## ZnBe2Se3 (Cc)
G0W0@HSE06 results
smallest direct quasiparticle gap from G0W0 on top of HSE06: 4.69 eV
E_g^dir − E_g (HSE06+G0W0): 0.29 eV

## α′-Ga₂S₃ (Cc, monoclinic)
G0W0@HSE06 results
smallest direct quasiparticle gap from G0W0 on top of HSE06: 3.60 eV
E_g^dir − E_g (HSE06+G0W0): 0.00 eV
observed: band gap 3.05 eV (monoclinic, single crystal, 300 K, thermoreflectance)

## GaAlSb₂ (I4̄2d, tetragonal)
G0W0@HSE06 results
smallest direct quasiparticle gap from G0W0 on top of HSE06: 1.78 eV
E_g^dir − E_g (HSE06+G0W0): 0.13 eV